DFT results

Task: estimate the hybrid DFT (HSE06) result for RuCuC5N6O (space group I4mm).
Answer: volume 21 Å³ per atom

Q: What does SCAN give for In4Al3As4P3 (space group R3m) (at 6 GPa)?
A: The calculated band gap is 0.9 eV.

Q: What does DFT-PBEsol give for ScV2B6 (space group P6/mmm) (P6/mmm order with 42% unlike pairs)?
A: The transverse speed of sound in a polycrystal is 7.289 km/s and the elastic Debye temperature is 1177 K.

Task: estimate the hybrid DFT (HSE06) result for Ba5Mg6 (space group P-6m2).
Answer: energy of formation -0.1 eV per atom

Q: What does DFT-PBEsol give for MnCu3Fe6Al6 (space group C2) (+1% biaxial strain in the (010) plane)?
A: The density of states within about 0.4 eV of the Fermi level is 0.979 states/eV per atom, the spin polarisation near the Fermi level is 0.26 %, the largest spin moment on one atom is 2.006 μB, the energy relative to the unstrained cell is 2.480 meV/atom and the mean in-plane stress, positive in tension is 3.492 GPa.

Q: What does DFT (r2SCAN) give for Mn2Al (space group I4/mmm) (+0.5% biaxial strain in the (110) plane)?
A: The strain normal to the (110) plane is -0.302 %.

Q: What does HISS give for BaMgPb (space group P4/nmm)?
A: The density of states within about 0.2 eV of the Fermi level is 0.071 states/eV per atom, the shear modulus (Hill average) is 22.25 GPa, the Young's modulus (Hill average) is 53.89 GPa, the elastic constant C11 is 67.24 GPa, the elastic constant C12 is 12.16 GPa and the elastic constant C13 is 18.97 GPa.

Q: What does HISS give for Mn2GeBr6 (space group C2/m)?
A: The hole mass (harmonic mean over directions) is 1.026 m_e and the largest spin moment on one atom is 4.691 μB.

Task: estimate the GW (G0W0@PBEsol) result for zinc-blende GaN (space group F-43m) (-2.4% uniaxial strain along [110]).
Answer: calculated band gap 2.9 eV
Experimentally, unstrained GaN (zincblende, F-43m) has a band gap of 3.23 eV (298 K).

Task: estimate the DFT-PBEsol result for ordered Ta0.5Nb0.5N (space group Pm) (Pm order with 42% unlike pairs).
Answer: volume 11 Å³ per atom

Q: What does DFT (LDA) give for V3NbNi2 (space group P4/mmm)?
A: The volume is 13 Å³ per atom.

Task: estimate the BLYP result for ScNbN2 (space group P-3m1) (remark: doubtful: it includes the strain energy of another functional's geometry).
Answer: energy relative to the P63/mmc order 169.9 meV/atom

Q: What does DFT (r2SCAN) give for Mo2Si (space group P-31m)?
A: The energy of formation is 0.3 eV per atom.

Q: What does AM05 give for Ag2Cu3 (space group R-3m)?
A: The density of states within about 0.2 eV of the Fermi level is 0.290 states/eV per atom.

Task: estimate the SCAN result for molybdenum disulfide (space group P42/mnm).
Answer: volume 18 Å³ per atom
When MoS2 (R3m) is measured, the volume is 17.61 Å³/atom (diffraction).

Task: estimate the hybrid DFT (HSE06) result for YCrFeCoC (space group Pmmm) (-4.5% biaxial strain in the (001) plane, other dimensions held).
Answer: net moment 0.8 μB per atom